compound & space group & system & theory & remark & result & experiment \\
\hline
Pb2CdI6 & P3m1 & - & rev-vdW-DF2 & - & calculated Eg 1.91 eV & - \\
Eu2PtNi6P4 & Pmn21 & - & PBE+U & - & volume 14.6 Å^3/atom & - \\
C15 ScAl2 & - & - & DFT (PBE) & - & density 3.008 g/cm^3; ⟨dNN⟩ 2.837 Å; unit cell dimension a 7.588 Å; average distance from the Al site to its 6 nearest neighbors 2.683 Å & density 3.017 g/cm³ (X-ray density), a = 7.58 Å (powder XRD) \\
L10 NiFe & P4/mmm & - & DFT-LDA & - & stiffness matrix element C11 436.7 GPa; stiffness matrix element C12 77.91 GPa; stiffness matrix element C13 203.4 GPa; stiffness matrix element C33 385.9 GPa; stiffness matrix element C44 171.8 GPa; Poisson's ratio from the Hill-averaged bulk and shear moduli 0.294 & - \\
Cs2ClBr & P4/mmm & - & DFT-LDA & - & E_f -2.16 eV atom⁻¹ & - \\
GaB7N6P2 & Cm & - & PBE+D3(BJ) & - & E_f -0.43 eV atom⁻¹ & - \\
Mg3SeTe2 & P3m1 & biaxial ε∥ = +0.5%, (0001) plane & DFT (PBEsol) & - & unit cell dimension a 4.453 Å; c 10.84 Å; density 3.632 g/cm^3; ⟨dNN⟩ 2.680 Å; shortest Mg–X distance (X in the first shell) 2.570 Å; longest Mg–neighbour distance in the first coordination sphere 2.786 Å & - \\
Hg2SeTe & Amm2 & - & DFT (PBE) & - & density 8.695 g/cm^3; unit cell dimension a 5.602 Å; length of lattice vector b 5.848 Å; c 7.086 Å; average distance from the Hg site to its 5 nearest neighbors 2.931 Å & - \\
CsRbZrCl6 & F-43m & - & rSCAN & doubtful & me* 2.08 m_e & - \\
In2SbI & P63mc & biaxial ε∥ = -1%, (0001) plane & PBE+D3(BJ) & - & calculated minimum vertical band gap 0.855 eV & - \\
zirconium titanate & C2/m & +1.5% biaxial strain parallel to (010), zero out-of-plane strain & DFT (PBEsol) & - & lowest zone-centre optic mode frequency (negative when imaginary) 108.1 cm⁻¹ & - \\
Ru3AuAlB7 & Pm & - & rSCAN & doubtful: it includes the strain energy of another functional's geometry & E_f -0.02 eV atom⁻¹ & - \\